LiCaF3 (space group R3c, no. 161) by PBE0 -> volume 12.3 Å3/atom
LuCuSn (space group F-43m, no. 216), no spin by GGA-PBE -> volume 21.8 Å3/atom
W3TeI4 (space group P-1, no. 2) by r2SCAN+D4 -> volume 31.0 Å3/atom
NaTlCl2 (space group R-3m, no. 166) by r2SCAN+rVV10 -> volume 26.4 Å3/atom
MgCdSiS4 (space group I-4, no. 82) by r²SCAN -> volume 24.1 Å3/atom
ThNiBe (space group Pnma, no. 62) by r²SCAN -> volume 16.7 Å3/atom
CsPdAgAs2 (space group P21/m) by r²SCAN -> volume 29.6 Å3/atom
takedaite (tricalcium borate) by r²SCAN -> volume 11.5 Å3/atom [expt.: volume = 11.60 Å³/atom (diffraction)]
plumbous fluoride (space group P63/mmc, no. 194) by r2SCANh -> volume 14.8 Å3/atom [expt.: PbF2 (Fm-3m): volume = 17.38 Å³/atom (diffraction)]
RbCeGa8 (space group Cmmm, no. 65) by r²SCAN -> volume 21.1 Å3/atom
MnNiGa (space group P4/nmm, no. 129) by r²SCAN -> volume 13.9 Å3/atom
scheelite-type NaIO4 (space group I41/a) by r²SCAN -> volume 13.9 Å3/atom [expt.: volume = 14.18 Å³/atom (diffraction)]
NiScAsO6 (space group P312, no. 149) by r2SCAN+U -> volume 10.0 Å3/atom
CdNi2O3 (space group P-3m1) by r2SCAN+U -> volume 10.4 Å3/atom
SrAc2Sc2O7 (space group I4mm, no. 107) by r²SCAN -> volume 14.6 Å3/atom
Mn2VF6 (space group P42/m, no. 84) by r2SCAN+U -> volume 20.5 Å3/atom
plumbous oxide (space group Pmmn, no. 59) by optB86b-vdW -> volume 20.3 Å3/atom [expt.: PbO (P4/nmm): volume = 19.63 Å³/atom (78 K, diffraction)]
Na5Mg3Ti2S10 (space group C2/m, no. 12) by GGA-PBEsol -> volume 18.8 Å3/atom
MgAlCrO4 (space group P4122, no. 91) by r2SCAN+U -> volume 9.7 Å3/atom
LiRaF3 (space group Pm-3m) by r2SCAN0 -> volume 13.3 Å3/atom
LaBi2NiReO9 (space group P21, no. 4) by r2SCAN+U -> volume 13.7 Å3/atom
CrS (space group Cmcm) by r2SCAN+rVV10 -> volume 17.1 Å3/atom [expt.: CrS (P63/mmc): volume = 14.81 Å³/atom (diffraction)]
MgMnB2O5 (space group P-1) by r2SCAN+U -> volume 9.9 Å3/atom
Th3InN (space group Pm-3m, no. 221) by r²SCAN -> volume 25.2 Å3/atom